{"formula": "LiAg2Ge", "sg": "Fm-3m", "measured": "a = 6.326 Å (diffraction)", "xc": "GGA-PBEsol", "lattice constant a [Å]": 6.3017}
{"formula": "monoclinic (P21/c) HfO2 with Ti on 6.25% of the cation sites", "case": "clamped to the polar phase's (001) plane at -1% biaxial strain, in its own lowest orientation, one quasi-random Hf30Ti2O64 cell", "xc": "r2SCAN+rVV10", "monoclinic angle [degrees]": 98.4, "volume per cation site [Å³]": 33.35, "mean in-plane stress (positive if tensile) [GPa]": -4.9}
{"formula": "XeF2 adsorbed on hydroxylated wurtzite ZnO(10-10), with 3.0 terminal OH, 3.0 bridging OH and 3.0 H2O per nm²", "case": "coverage 0.75 per nm², reacted: split into Xe (unbound) and 2 × F (on Zn), 2 Xe-F bonds opened", "xc": "RPBE-D3//r2SCAN+rVV10", "remark": "not checked against measurements; other products may be lower", "reactive adsorption energy from the gas (negative if exothermic) [eV]": -1.49}
{"formula": "gaseous Ga(iPr)2⁺", "case": "singlet, cation of: diisopropylgallium", "xc": "ωB97X-D3(BJ)", "zero-point energy [eV]": 5.107}
{"formula": "wet-etch step in which liquid water breaks the Si-H bond of the silicon model cluster SiH(SiH3)2-H", "case": "2 further explicit waters, in pure water, direct path with no adduct", "xc": "ωB97M-V/C-PCM//B3LYP-D4", "remark": "this method missed its lab check; the change with temperature is unreliable", "log10 of the Eyring rate per bond in s⁻¹ (80 °C, in pure water)": -11.0, "log10 of the Eyring rate per bond in s⁻¹ (160 °C, in pure water)": -8.3}
{"formula": "gaseous TiCl2(NEtMe)", "case": "name: dichloro(ethylmethylamido)titanium", "xc": "ωB97M-V without VV10//ωB97X-D3(BJ)", "dipole moment [D]": 3.91}
{"formula": "otherwise hydrogen-terminated Ge(001) 2x1 surface", "case": "reaction BH3(g) → BH2* + H* (dissociative adsorption; BH2 goes to the Sn atom and H to the Ge atom) at the two atoms of one dimer (bare Ge and bare Sn), 2.56 nm² cell", "xc": "HSE06-D3(BJ)//r2SCAN+rVV10", "remark": "not checked against measurements", "adsorption energy before reaction (negative if bound) [eV]": -1.26, "reaction energy (from the separated reactants to the product) [eV]": -1.45}
{"formula": "H_i point defect near the interface of a-Al2O3 on a-InGa3Zn2O8", "case": "4.0 Å into the amorphous InGa3Zn2O8 from interface 1, bonded to 1 O at charge +1, bonded to 1 Ga + 1 Zn at charge -1", "xc": "HSE", "remark": "one site in one model; includes a wider rearrangement of the stack; this method missed its lab check", "effective correlation energy U (charge 0) [eV]": -5.39}
{"formula": "O vacancy decorated with 2 H atoms near the amorphous Al2O3/amorphous InGaZn4O7 interface", "case": "6.4 Å into the amorphous InGaZn4O7 from interface 1", "xc": "TASK", "remark": "one site in one model; a metastable level in HSE06; the same calculation in HSE06 missed its lab check", "transition level above valence band of amorphous InGaZn4O7 (+1/0) [eV]": 1.18}
{"formula": "missing O atom near the interface of amorphous SiO2 with amorphous InGaZnO4", "case": "3.3 Å into the amorphous InGaZnO4 from interface 1, at a site bonded to 1 Ga + 1 In + 2 Zn, Fermi level at the VBM of amorphous InGaZnO4, against O2 molecules", "xc": "HSE", "remark": "one site in one model; includes a wider rearrangement of the stack; not converged with the cell's size; a lower structure may be missing; not checked against measurements", "formation energy (charge +2) [eV]": -2.33}
{"formula": "gaseous MoCl4(OtBu)⁻", "case": "triplet, anion of: (tert-butoxo)tetrachloromolybdenum", "xc": "ωB97X-D3(BJ)", "shortest Mo-Cl distance (center to ligand) [Å]": 2.297, "longest Mo-Cl distance (center to ligand) [Å]": 2.418, "Mo-O distance [Å]": 1.839, "smallest Cl-Mo-Cl angle [degrees]": 88, "largest Cl-Mo-Cl angle [degrees]": 174, "smallest Cl-Mo-O angle [degrees]": 90}
{"formula": "gas-phase reaction Mo(CF3)Cl5 → MoCl5 + CF3", "xc": "PBE0-D3(BJ)", "bond dissociation enthalpy at 298 K [kJ/mol]": 22.9, "reaction entropy at 298 K and 1 bar [J/(mol K)]": 186}
{"formula": "gas-phase reaction Ir(EtCp)(cod) → Ir(cod) + EtCp", "case": "cod: 1,5-cyclooctadiene", "xc": "PBE0-D3(BJ)", "remark": "not checked against measurements", "bond dissociation enthalpy at 298 K [kJ/mol]": 465.8, "reaction entropy at 298 K and 1 bar [J/(mol K)]": 222}
{"formula": "gas-phase ligand exchange Ru(C2H5)Cp(CO)2 + Al(CH3)3 → Ru(CH3)Cp(CO)2 + Al(C2H5)(CH3)2", "xc": "ωB97M-V//ωB97X-D3(BJ)", "remark": "not checked against measurements; a lower saddle may exist", "transition-state enthalpy at 298 K (relative to the separated reactants, singlet path, step 1 of 2) [kJ/mol]": 115.4}
{"formula": "beta-gallium(III) oxide", "case": "beryllium substituting for gallium, charge -1, on the Ga site with 4 O at 1.84 to 1.87 Å, atom: O with 1 Be at 1.68 Å and 2 Ga at 1.92 Å, 1.7 Å from the defect", "xc": "r²SCAN", "Bader charge of O (ground state) [e]": -1.42, "change in the Bader charge of O (from the perfect crystal) [e]": -0.12}
{"formula": "the reaction AlBr* → Al* + Br* on Al-terminated Al3Ta(110)", "xc": "rev-vdW-DF2", "remark": "this method missed its lab check; the saddle is mainly another motion than the bond's breaking", "energy of the transition state relative to the gas-phase reactant [eV]": -1.42}
{"formula": "bond scission in MoO2(NH)Cl* to give MoO2Cl* and NH* on a β-Mo2N(001) slab terminated by Mo and N atoms", "xc": "rev-vdW-DF2", "remark": "this method missed its lab check; the program warned about an electronic state", "activation barrier from the adsorbed reactant [eV]": 1.08}
{"formula": "InGaZnO4 (amorphous, low density, 5.53 g/cm³)", "case": "Zn atom (bonded to 4 O at 1.86 to 2.06 Å), defect-free, quenched sample 3", "xc": "r2SCAN with semicore states", "remark": "such values missed their lab check; a learned potential made the glass", "quadrupole coupling C_Q of ⁶⁷Zn [MHz]": -28.6}
{"formula": "one Cu atom on substrate-free graphene with a V_6 hole (one C6 ring removed) and one F attached to each of its 6 rim atoms", "xc": "rev-vdW-DF2 on r2SCAN+rVV10 geometries", "remark": "the same calculation in r2SCAN+rVV10 missed its lab check", "energy relative to the free atom (at the transition state for passing through) [eV]": 0.64, "energy relative to an adatom on the pristine sheet (at the transition state for passing through) [eV]": 1.02}
{"formula": "amorphous multicomponent oxide with In, Ga and Zn cations in a mole ratio of 2:3:1", "case": "O atom (bonded to 2 In and 2 Ga at 1.85 to 2.28 Å), defect-free, quenched sample 2", "xc": "LAK on r2SCAN geometries", "remark": "such values missed their lab check; a learned potential made the glass; the sign means little, as η is near 1", "quadrupole coupling C_Q of ¹⁷O [MHz]": 2.22}
{"formula": "the reaction (CH3)3CNH2* → (CH3)3CNH* + H* on N/Ti-terminated TiN(100)", "xc": "r2SCAN+rVV10//rev-vdW-DF2", "remark": "not checked against measurements", "reaction energy (each species adsorbed separately) [eV]": 0.51}
{"formula": "gaseous BHEt", "case": "name: ethylhydridoboron", "xc": "PBE0-D3(BJ)//ωB97X-D3(BJ)", "adiabatic ionization energy [eV]": 6.93}
{"formula": "O at the Σ5 (310)[001] symmetric tilt grain boundary in fcc Cu", "case": "interstitial, 4.95 solute atoms per nm²", "xc": "r2SCAN + Landauer transport", "remark": "this method missed its lab check on pure metals' clean boundaries", "specific resistance added to the clean boundary's [fΩ m²]": 0.766, "specific resistance [fΩ m²]": 0.919, "mean electron reflection probability [%]": 51.3, "Landauer conductance per area [×10¹⁵ S/m²]": 0.5577}
{"formula": "Cl-terminated Si0.5Ge0.5(100)-(2×1) surface with one Cl per dimer atom", "case": "etch step (*Si)2GeCl2 → the surface without it + GeCl2(g) (GeCl2 leaving; once the site has reacted with 1 Cl2), at a site where one Ge atom starts bonded to Cl at 2.14, Cl at 2.24, Si at 2.37, Si at 2.46 Å, 1.22 nm² cell", "xc": "r2SCAN+rVV10", "remark": "not checked against measurements; includes the strain of a crowded layer; one random arrangement of the alloy", "reaction energy (to the adsorbed products, before desorption) [eV]": 0.81}
{"formula": "clean (10-10)-oriented InN surface", "case": "reaction Mg (adatom) + In (top layer) → Mg (top layer) + In (adatom) (an adatom's exchange into the top layer), 1.61 nm² cell", "xc": "transition-state theory on HSE06-D3(BJ)//r2SCAN+rVV10", "remark": "not checked against measurements", "log10 of the rate constant of crossing the barrier in s⁻¹ (400 °C)": 6.7, "log10 of the rate constant of crossing the barrier in s⁻¹ (550 °C)": 7.8, "log10 of the rate constant of crossing the barrier in s⁻¹ (700 °C)": 8.6}
{"formula": "acetic acid adsorbed on bare Cu2O(111)", "case": "coverage 0.81 per nm², intact", "xc": "HSE06-D3//r2SCAN+rVV10", "adsorption energy (negative if bound) [eV]": -1.68}
{"formula": "monoclinic HfO2", "sg": "P21/c", "case": "Se on O's site, on the O site with 3 Hf neighbours at a mean 2.08 Å, net spin 1 μB at charge +1 and 0 μB at charge 0", "xc": "HSE06 + one-dimensional multiphonon theory", "remark": "it has rearranged away from the named sites; one charge is never the lowest (negative U); the host also self-traps holes; from an extrapolated curve; such values missed their lab check badly, and real capture can be far faster", "direct multiphonon capture cross-section at 300 K (hole capture at charge 0) [cm²]": 2e-19, "direct multiphonon capture cross-section at 150 K (hole capture at charge 0) [cm²]": 9.3e-20, "direct multiphonon capture cross-section at 450 K (hole capture at charge 0) [cm²]": 5.1e-19, "direct multiphonon capture coefficient at 300 K (hole capture at charge 0) [cm³/s]": 1.3e-12, "activation energy of the capture cross-section near 300 K (hole capture at charge 0) [eV]": 0.05}
{"formula": "gas-phase ion-pair formation e⁻ + GeCpCl3 → GeCl3⁻ + Cp⁺ + e⁻", "xc": "ωB97M-V//ωB97X-D3(BJ)", "remark": "not checked against measurements", "thermochemical threshold energy at 0 K [eV]": 6.98}
{"formula": "Σ57 (445)[1-10] symmetric tilt grain boundary in fcc Rh", "xc": "r2SCAN + Landauer transport", "remark": "this method missed its lab check", "specific resistance [fΩ m²]": 0.235, "mean electron reflection probability [%]": 34.3, "Landauer conductance per area [×10¹⁵ S/m²]": 1.460}
{"formula": "NaCl-type GaN with 12.5% Ca and 12.5% Zr substitution on the cation sublattice", "case": "stress-free, one quasi-random Ga36Ca6Zr6N48 cell", "xc": "r2SCAN+rVV10", "mean Bader charge of Ga [e]": 1.64, "mean Bader charge of Zr [e]": 2.36, "mean Bader charge of Ca [e]": 1.47, "mean Bader charge of N [e]": -1.71}
{"formula": "the transition state of the gas-phase oxidative addition Rh(C2H4)Cp + H2 → RhH2(C2H4)Cp", "case": "singlet path, step 2 of 2", "xc": "ωB97X-D3(BJ)", "magnitude of the imaginary frequency [cm-1]": 708, "total Hirshfeld charge on the first reactant's atoms [e]": -0.04}
{"formula": "the gas-phase dissociation TiCl(OH) → Ti(OH) + Cl", "xc": "PBE0-D3(BJ)//ωB97X-D3(BJ)", "remark": "not checked against measurements; a ground state's spin is unsure", "bond dissociation energy at 0 K [eV]": 5.11}